Q: What does TM give for tetragonal Lu2Co2O3Se2 (space group I4/mmm, no. 139) (remark: not the ground state)?
A: The net magnetization is 0.5 μB per atom.

Q: What does LMBJ give for cubic Ba2UNiO6 (space group Fm-3m, no. 225)?
A: The net magnetization is 0.2 μB per atom.

Task: estimate the PBEsol result for UOsGa5 (space group P4/mmm) (+3% biaxial strain in the (100) plane).
Answer: net magnetization 0.0 μB per atom

Task: estimate the optB86b-vdW+U result for GdAgOSe (space group P4/nmm).
Answer: net magnetization 1.8 μB per atom

Task: estimate the LDA result for rhombohedral Ta3WCo8 (space group R3m, no. 160) (spins ferromagnetic).
Answer: net magnetization 0.0 μB per atom

Q: What does PBEsol give for monoclinic VAu4 (space group C2/m, no. 12) (+3% biaxial strain in the (100) plane, other dimensions held)?
A: The net magnetization is 0.0 μB per atom.
As measured, unstrained VAu4 (phase not stated) has a saturation moment per atom of 0.166 μB (4.2 K, at 44 kOe, ordered by annealing under compression).

Q: What does revTPSS give for tetragonal Mn3Pd5 (space group P4/mmm, no. 123) (spins ferromagnetic)?
A: The net magnetization is 1.7 μB per atom.

Task: estimate the r2SCAN+SOC result for L10 FePt (+1.5% shear strain between [110] and [001]).
Answer: net magnetization 1.8 μB per atom
Experimentally, unstrained FePt (P4/mmm) has a net moment of 1.7 μB/atom.

Task: estimate the r2SCAN result for orthorhombic Ca2Co2Cu (space group Immm, no. 71) (spins parallel) (remark: doubtful).
Answer: net magnetization 0.4 μB per atom

Task: estimate the AM05+SOC result for VSe2 (space group P-3m1) (spins ferromagnetic) (remark: doubtful).
Answer: net magnetization 0.0 μB per atom

Q: What does EV93 give for cubic CmO2 (space group Fm-3m, no. 225)?
A: The net magnetization is 2.0 μB per atom.

Q: What does r2SCAN give for monoclinic Co2PdPtFe8 (space group C2/m, no. 12)?
A: The net magnetization is 2.3 μB per atom.

Task: estimate the r2SCAN result for tetragonal MnGa2Se4 (space group I-4, no. 82) (-0.5% uniaxial strain along [001]).
Answer: net magnetization 0.7 μB per atom

Task: estimate the PBEsol result for tetragonal ordered ScZr0.5Ti0.5Co2 (space group P4/mmm, no. 123) (+2.4% biaxial strain in the (100) plane).
Answer: net magnetization 0.3 μB per atom

Q: What does HSE06 give for tetragonal USn3 (space group P4/mmm, no. 123) (+1.5% biaxial strain in the (110) plane)?
A: The net magnetization is 0.0 μB per atom.

Task: estimate the PBEsol result for tetragonal NbMn2Fe (space group P4/mmm, no. 123) (on the lattice of NbRu2Fe) (remark: doubtful).
Answer: net magnetization 1.3 μB per atom

Task: estimate the HSE06 result for SrMoFeP2 (space group I-4m2) (spins parallel).
Answer: net magnetization 0.6 μB per atom

Q: What does LDA give for monoclinic H4FeO2Br2 (space group C2/m, no. 12) (spins 90° spiral)?
A: The net magnetization is 0.0 μB per atom.

Task: estimate the r2SCAN result for hexagonal Ni5Cu (space group P-6m2, no. 187).
Answer: net magnetization 0.6 μB per atom

Task: estimate the r2SCAN result for tetragonal AgMn2SbTe4 (space group I-42m, no. 121) (remark: not the ground state).
Answer: net magnetization 1.2 μB per atom

Task: estimate the PBEsol result for Heusler TiCo2Sn (space group Fm-3m, no. 225) (+3% biaxial strain in the (110) plane).
Answer: net magnetization 0.5 μB per atom
Experimentally, unstrained TiCo2Sn (Fm-3m) has a saturation moment per atom of 0.5275 μB.

Q: What does PBEsol give for BaV3O8 (space group C2/m) (on the lattice of CaV3O8)?
A: The net magnetization is 0.1 μB per atom.

Q: What does PBEsol give for GdSH (space group P-6m2)?
A: The net magnetization is 2.3 μB per atom.

Task: estimate the HSE06 result for NaCl-type CoN.
Answer: net magnetization 0.0 μB per atom